compound & symmetry & functional & remark & result & experimental value \\
\hline
Ti2V(PO4)3 & Cmcm, orthorhombic & r2SCAN+U & - & maximum local moment m_max 1.52 μ_B; magnetisation μ_0M 0.00 T; ferromagnetic stabilization energy relative to the lowest competing magnetic order -22 meV per magnetic atom & - \\
quadruple perovskite LaCu3Cr4O12 & - & r2SCANh & - & maximum local moment m_max 2.28 μ_B; magnetisation μ_0M 0.00 T; ferromagnetic stabilization energy relative to the lowest competing magnetic order -83 meV per magnetic atom & ordered moment = 1.6 μB (for Cr, 5 K, neutron powder diffraction) \\
YCo & Pm-3m, cubic & DFT (r2SCAN) & - & maximum local moment m_max 1.44 μ_B; magnetisation μ_0M 0.00 T; Fermi-level spin polarization magnitude 0.00 %; ferromagnetic stabilization energy relative to the lowest competing magnetic order -19 meV per magnetic atom & YCo (amorphous): saturation moment per atom = 0.3 μB (film, 4.2 K) \\
Sc6CAs2 & P21/c, monoclinic & DFT (r2SCAN) & - & maximum local moment m_max 0.15 μ_B; magnetisation μ_0M 0.11 T; Fermi-level spin polarization magnitude 12 %; ferromagnetic stabilization energy relative to the lowest competing magnetic order 9 meV per magnetic atom & - \\
spinel zinc chromite & - & DFT (r2SCAN) & - & maximum local moment m_max 2.40 μ_B; magnetisation μ_0M 0.00 T; ferromagnetic stabilization energy relative to the lowest competing magnetic order -38 meV per magnetic atom & - \\
MnFeGa2 & P4/mmm & DFT (r2SCAN) & - & maximum local moment m_max 3.35 μ_B; magnetisation μ_0M 0.00 T; Fermi-level spin polarization magnitude 0.00 %; ferromagnetic stabilization energy relative to the lowest competing magnetic order -88 meV per magnetic atom & - \\
La6Fe11Al3 & I4cm, tetragonal & DFT (r2SCAN) & - & maximum local moment m_max 2.93 μ_B; magnetisation μ_0M 0.00 T; Fermi-level spin polarization magnitude 0.00 %; ferromagnetic stabilization energy relative to the lowest competing magnetic order -5 meV per magnetic atom & - \\
Ni5Cu6 & C2/m, monoclinic & DFT (r2SCAN) & the magnetic order is undecided & maximum local moment m_max 0.48 μ_B; magnetisation μ_0M 0.18 T; Fermi-level spin polarization magnitude 58 %; ferromagnetic stabilization energy relative to the lowest competing magnetic order 1 meV per magnetic atom & - \\
Y2Mo2O7 & Fd-3m, cubic & r2SCANh & - & maximum local moment m_max 1.11 μ_B; magnetisation μ_0M 0.35 T; ferromagnetic stabilization energy relative to the lowest competing magnetic order 17 meV per magnetic atom & - \\
monoclinic manganese(II) metavanadate & - & r2SCAN+U & the magnetic order is undecided & maximum local moment m_max 4.10 μ_B; magnetisation μ_0M 0.57 T; ferromagnetic stabilization energy relative to the lowest competing magnetic order 0.0 meV per magnetic atom & - \\
Rb2TcBr6 & Fm-3m, cubic & r2SCAN+rVV10 & - & maximum local moment m_max 2.20 μ_B; magnetisation μ_0M 0.00 T; ferromagnetic stabilization energy relative to the lowest competing magnetic order -13 meV per magnetic atom & - \\
TlBa2RuO6 & C2/m & DFT (r2SCAN) & - & maximum local moment m_max 1.58 μ_B; magnetisation μ_0M 0.00 T; ferromagnetic stabilization energy relative to the lowest competing magnetic order -9 meV per magnetic atom & - \\
MnVO4 & Imma, orthorhombic & DFT (r2SCAN) & - & maximum local moment m_max 3.14 μ_B; magnetisation μ_0M 0.00 T; ferromagnetic stabilization energy relative to the lowest competing magnetic order -62 meV per magnetic atom & - \\
α-Sm & R-3m & DFT (r2SCAN) & 4f moments left out & maximum local moment m_max 0.22 μ_B; magnetisation μ_0M 0.00 T; Fermi-level spin polarization magnitude 0.00 %; ferromagnetic stabilization energy relative to the lowest competing magnetic order -21 meV per magnetic atom & ordered moment = 0.1 μB (rhombohedral, for Sm) \\
Ca8Ni & Fm-3m, cubic & DFT (r2SCAN) & the magnetic order is undecided & maximum local moment m_max 0.04 μ_B; magnetisation μ_0M 0.01 T; Fermi-level spin polarization magnitude 2 % & - \\
ScCrSbO6 & Cc & r2SCAN+U & - & maximum local moment m_max 1.73 μ_B; magnetisation μ_0M 0.23 T; ferromagnetic stabilization energy relative to the lowest competing magnetic order 3 meV per magnetic atom & - \\
Y3Ni4Ga4 & I-43m & DFT (r2SCAN) & - & maximum local moment m_max 0.30 μ_B; magnetisation μ_0M 0.09 T; Fermi-level spin polarization magnitude 43 %; ferromagnetic stabilization energy relative to the lowest competing magnetic order 13 meV per magnetic atom & - \\
Zr2Fe7 & C2/m, monoclinic & DFT (r2SCAN) & - & maximum local moment m_max 2.75 μ_B; magnetisation μ_0M 1.44 T; Fermi-level spin polarization magnitude 16 %; ferromagnetic stabilization energy relative to the lowest competing magnetic order 73 meV per magnetic atom & - \\
Ca2YRuO6 & Pc, monoclinic & DFT (r2SCAN) & - & maximum local moment m_max 1.60 μ_B; magnetisation μ_0M 0.00 T; ferromagnetic stabilization energy relative to the lowest competing magnetic order -16 meV per magnetic atom & - \\
Fe8Al3 & R-3m, rhombohedral & DFT (r2SCAN) & - & maximum local moment m_max 2.65 μ_B; magnetisation μ_0M 1.70 T; Fermi-level spin polarization magnitude 52 %; ferromagnetic stabilization energy relative to the lowest competing magnetic order 39 meV per magnetic atom & - \\
YbAgSi & P-62m & DFT (r2SCAN) & the magnetic order is undecided & maximum local moment m_max 0.40 μ_B; magnetisation μ_0M 0.09 T; Fermi-level spin polarization magnitude 73 %; ferromagnetic stabilization energy relative to the lowest competing magnetic order 0.0 meV per magnetic atom & - \\
Co4NiCd5 & P4/mmm, tetragonal & DFT (r2SCAN) & the magnetic order is undecided & maximum local moment m_max 1.84 μ_B; magnetisation μ_0M 0.00 T; Fermi-level spin polarization magnitude 0.00 %; ferromagnetic stabilization energy relative to the lowest competing magnetic order -10 meV per magnetic atom & - \\
CuFeV4O12 & C2, monoclinic & r2SCAN+U & - & maximum local moment m_max 3.99 μ_B; magnetisation μ_0M 0.00 T; ferromagnetic stabilization energy relative to the lowest competing magnetic order -1 meV per magnetic atom & - \\
Ce4Fe3B6 & R-3m, rhombohedral & DFT (r2SCAN) & - & maximum local moment m_max 3.13 μ_B; magnetisation μ_0M 0.00 T; Fermi-level spin polarization magnitude 0.00 % & - \\